DFT results

When trigonal rubidium magnesium indium bromide (RbMgInBr6) (P312) (keeping the RbCdInBr6 lattice) is calculated with DFT-PBEsol (remark: without LO-TO splitting), the highest Γ-point phonon frequency is 244 cm-1. When CuS (P63mc) (+1.2% biaxial strain in the (0001) plane) is calculated with PET-OMat-S (machine-learned potential) (remark: without LO-TO splitting), the highest Γ-point phonon frequency is 308 cm-1. Experimentally, CuS (hexagonal, P63/mmc) has a highest zone-centre phonon of 474 cm⁻¹ (film, Raman spectroscopy). When cubic Ti-Ru compound TiRu3 (Pm-3m) (keeping the TiCo3 lattice) is calculated with DFT-r2SCAN (remark: without LO-TO splitting), the highest Γ-point phonon frequency is 359 cm-1. We ran HISS on HfZr2Rh (P4/mmm) (remark: without LO-TO splitting) and found that its highest Γ-point phonon frequency is 204 cm-1.